## trigonal SnSi₅C₆ (P3m1)
GGA-PBEsol results
lattice parameter a: 3.159 angstrom
unit cell dimension c: 15.58 angstrom

## rhombohedral Ca₂PI (R3̄m)
r2SCAN meta-GGA results
lattice parameter a: 4.307 angstrom
unit cell dimension c: 22.29 angstrom
experiment: a = 4.31, c = 22.19 Å (diffraction)

## Co (Fm-3m)
r2SCAN meta-GGA results
lattice parameter a: 3.511 angstrom
experiment: a = 3.55 Å (fcc (β), 293 K)

## trigonal Y₂CH₂ (P3̄m1), Si_{C}, substitution level 1/6
r2SCAN meta-GGA results
lattice parameter a: 3.731 angstrom
unit cell dimension c: 6.035 angstrom
⟨d_NN⟩ (dopant site, 6-fold coordination): 2.733 angstrom
change in cell volume per atom: 4.234 %

## trigonal ordered Hf₀.₅Zr₀.₅SSe (P3m1)
PBE+D3(BJ) results
lattice parameter a: 3.676 angstrom
unit cell dimension c: 11.81 angstrom

## TiMoCo6 (P-6m2)
GGA-PBE results
lattice parameter a: 5.082 angstrom
unit cell dimension c: 4.086 angstrom

## zinc-blende GaSb (F-43m)
GGA-PBE results
lattice parameter a: 6.214 angstrom
crystallographic density D_x: 5.300 g/cm^3
average nearest-neighbor distance: 2.691 angstrom
minimum nearest-neighbour distance: 2.691 angstrom
experiment: a = 6.1 Å (300 K), density = 5.61 g/cm³ (300 K)

## orthorhombic ordered Ga₀.₇₅Al₀.₂₅As₀.₇₅Sb₀.₂₅ (Amm2), Cd_{Al}, substitution level 1/4
r2SCAN meta-GGA results
lattice parameter a: 4.064 angstrom
b lattice parameter: 8.237 angstrom
unit cell dimension c: 11.71 angstrom
⟨d_NN⟩ (dopant site, 4-fold coordination): 2.632 angstrom
change in cell volume per atom: 1.033 %

## monoclinic ordered Mg₀.₂₅Zn₀.₇₅O (Pm), N_{O} (site 4 of 4), with 25% nitrogen
GGA-PBE results
lattice parameter a: 5.353 angstrom
b lattice parameter: 3.212 angstrom
unit cell dimension c: 5.731 angstrom
⟨d_NN⟩ (dopant site, 4-fold coordination): 1.993 angstrom
change in cell volume per atom: 0.214 %

## Au3In (Pmmn)
r2SCAN meta-GGA results
lattice parameter a: 4.730 angstrom
b lattice parameter: 6.028 angstrom
unit cell dimension c: 5.176 angstrom
experiment: a = 4.746, b = 5.864, c = 5.168 Å (X-ray diffraction, on the paper's own axes)

## trigonal ordered CuGa₀.₅Al₀.₅O₂ (P3̄m1), Sn_{Al}, doped at 1 in 4, biaxially strained by -1.2% in the (0001) plane
GGA-PBEsol results
lattice parameter a: 2.877 angstrom
unit cell dimension c: 11.66 angstrom
⟨d_NN⟩ (dopant site, 6-fold coordination): 2.059 angstrom
change in cell volume per atom: 2.090 %

## cubic cesium aluminum oxide CsAlO₂ (Fd3̄m)
DFT-LDA results
lattice parameter a: 8.045 angstrom
experiment: a = 8.098 Å (diffraction)

## monoclinic Cd₃S₂Se (Cm), Bi_{Se} (site 1 of 2), with 25% bismuth
GGA-PBEsol results
lattice parameter a: 15.61 angstrom
b lattice parameter: 4.126 angstrom
unit cell dimension c: 10.19 angstrom
⟨d_NN⟩ (dopant site, 4-fold coordination): 2.802 angstrom
change in cell volume per atom: 2.041 %

## trigonal scandium gallium aluminum nitride ScGaAlN₃ (P3m1), Cd_{Ga} (site 2 of 2), substitution level 1/6
GGA-PBE results
lattice parameter a: 3.305 angstrom
unit cell dimension c: 15.96 angstrom
⟨d_NN⟩ (dopant site, 4-fold coordination): 2.240 angstrom
change in cell volume per atom: 2.003 %

## rhombohedral ordered Mg₀.₅Zn₀.₅Se (R3m)
GGA-PBE results
lattice parameter a: 4.143 angstrom
unit cell dimension c: 20.37 angstrom

## ZrTiN2 (R-3m), Hf substituting for Zr, 1 in 7
GGA-PBEsol results
lattice parameter a: 3.107 angstrom
unit cell dimension c: 15.13 angstrom
⟨d_NN⟩ (dopant site, 6-fold coordination): 2.213 angstrom
change in cell volume per atom: -0.240 %

## orthorhombic hafnium nickel silicide HfNiSi₂ (Pmn2₁)
GGA-PBEsol results
lattice parameter a: 3.837 angstrom
b lattice parameter: 5.615 angstrom
unit cell dimension c: 5.120 angstrom
crystallographic density D_x: 8.832 g/cm^3
average nearest-neighbor distance: 2.437 angstrom
minimum nearest-neighbour distance: 2.349 angstrom

## GeSc2SeTe3 (Imm2)
r2SCAN meta-GGA results
lattice parameter a: 5.792 angstrom
b lattice parameter: 5.864 angstrom
unit cell dimension c: 11.53 angstrom
crystallographic density D_x: 5.292 g/cm^3
average nearest-neighbor distance: 2.761 angstrom
minimum nearest-neighbour distance: 2.526 angstrom

## trigonal Co₉Pd₅ intermetallic (P3m1), Fe_{Co} (site 4 of 9), with 11.1% iron
GGA-PBEsol results
lattice parameter a: 2.607 angstrom
unit cell dimension c: 28.98 angstrom
⟨d_NN⟩ (dopant site, 12-fold coordination): 2.576 angstrom
change in cell volume per atom: 0.522 %

## PdFe (R-3m), Mn substituting for Fe, 12.5% Mn
GGA-PBE results
lattice parameter a: 2.734 angstrom
unit cell dimension c: 13.04 angstrom
⟨d_NN⟩ (dopant site, 12-fold coordination): 2.716 angstrom
change in cell volume per atom: 1.024 %

## WSeS (C2/m)
PBE+D3(BJ) results
lattice parameter a: 25.64 angstrom
b lattice parameter: 3.216 angstrom
unit cell dimension c: 5.557 angstrom
crystallographic density D_x: 8.719 g/cm^3
average nearest-neighbor distance: 2.447 angstrom
average nearest-neighbor distance around W (CN = 6): 2.471 angstrom

## half-Heusler PtScSb
r2SCAN meta-GGA results
lattice parameter a: 6.352 angstrom
experiment: a = 6.312 Å (powder)

## orthorhombic chromium niobium selenide CrNbSe₄ (Pmn2₁)
rev-vdW-DF2 results
lattice parameter a: 3.472 angstrom
b lattice parameter: 5.919 angstrom
unit cell dimension c: 12.49 angstrom
crystallographic density D_x: 5.964 g/cm^3
average nearest-neighbor distance: 2.513 angstrom
mean interlayer d-spacing: 6.244 angstrom

## rhombohedral TaSTe (R3m)
r²SCAN+D3(BJ) results
lattice parameter a: 3.496 angstrom
unit cell dimension c: 19.70 angstrom
crystallographic density D_x: 8.137 g/cm^3
average nearest-neighbor distance: 2.576 angstrom
mean interlayer d-spacing: 6.567 angstrom

## tetragonal WGeSi (I4mm)
GGA-PBE results
lattice parameter a: 3.284 angstrom
unit cell dimension c: 8.075 angstrom
crystallographic density D_x: 10.85 g/cm^3
average nearest-neighbor distance: 2.646 angstrom
minimum nearest-neighbour distance: 2.644 angstrom

## rhombohedral Lu₂IrAgBi₂ intermetallic (R3m)
GGA-PBEsol results
lattice parameter a: 4.682 angstrom
unit cell dimension c: 22.87 angstrom

## NaCl-type CsF, Rb_{Cs}, substitution level 1/16
r2SCAN meta-GGA results
lattice parameter a: 5.993 angstrom
⟨d_NN⟩ (dopant site, 6-fold coordination): 2.903 angstrom
change in cell volume per atom: -1.048 %

## 2H-WSe₂, As_{Se}, doped at 1 in 16, biaxially strained by -0.5% in the (0001) plane
PBE+D3(BJ) results
lattice parameter a: 3.264 angstrom
unit cell dimension c: 12.67 angstrom
⟨d_NN⟩ (dopant site, 3-fold coordination): 2.534 angstrom
change in cell volume per atom: -1.121 %

## orthorhombic ordered Zr₀.₅Ti₀.₅AlSb (F222)
r2SCAN meta-GGA results
lattice parameter a: 5.428 angstrom
b lattice parameter: 9.265 angstrom
unit cell dimension c: 9.432 angstrom

## rhombohedral cobalt platinum nickel silicide CoPt₂NiSi₂ (R3m), Zn_{Si} (next to 1 Co, 3 Ni and 3 Pt), with 25% zinc
r2SCAN meta-GGA results
lattice parameter a: 3.875 angstrom
unit cell dimension c: 19.33 angstrom
⟨d_NN⟩ (dopant site, 7-fold coordination): 2.405 angstrom
change in cell volume per atom: 2.158 %

## spinel In₂FeS₄, Co_{In}, with 25% cobalt
GGA-PBE results
lattice parameter a: 10.38 angstrom
⟨d_NN⟩ (dopant site, 6-fold coordination): 2.379 angstrom
change in cell volume per atom: -8.008 %

## rhombohedral GeSb₂Te₄ (R3m)
r²SCAN+rVV10 results
lattice parameter a: 4.247 angstrom
unit cell dimension c: 42.01 angstrom